First-principles data

LaYScAlO6 (space group I-4, #82) / PBE+rVV10L / calculated energy band gap: 3.5 eV
CrPCl (space group P3m1), sheet, 2 layers / DFT-LDA / calculated energy band gap: 0.0 eV
GaAl2P3, (010) film, about 12 Å thick ({110} on the underlying cubic axes), with As for the outermost P / HSE06@PBE / calculated energy band gap: 1.8 eV
Nb6SiC2N3 (space group Amm2, #38) / r2SCAN+rVV10 / calculated energy band gap: 0.0 eV
alpha-Zr (space group P63/mmc), (10-10) surface, 16.5 Å film / RPBE / calculated energy band gap: 0.0 eV [measured: bulk Zr (hexagonal, P63/mmc): band gap 0 eV (a metal, no gap)]
ordered Sc0.5Al0.5N (space group P3m1, #156), (11-20)-oriented surface, 8.3 Å film / vdW-DF-C09 / calculated energy band gap: 2.2 eV
gamma-indium monoselenide (space group R3m, #160), two-dimensional (2D) nanosheet, 1 layer / LDA (VWN) / calculated energy band gap: 1.5 eV [measured: InSe (R3m): band gap 1.67 eV (nanostructure, 3 layers, 300 K, Photoluminescence)]
PbAs2O6 (space group P-31m, #162) / DFT (PBE) / calculated energy band gap: 2.1 eV
ordered Mg0.5Zn0.5O (space group R3m, #160) / HSEsol / calculated energy band gap: 3.3 eV [measured: Mg0.5Zn0.5O (alloy, P63mc): band gap 4.5 eV (film)]
Sn2Ge3SiN8 (space group Pm, #6) / PW91 / calculated energy band gap: 1.2 eV
TaVSb2O10 (space group Cm, #8) / DFT-LDA / calculated energy band gap: 1.1 eV
lanthanum oxytelluride (space group I4/mmm, #139) / HSE06 hybrid DFT / calculated energy band gap: 2.9 eV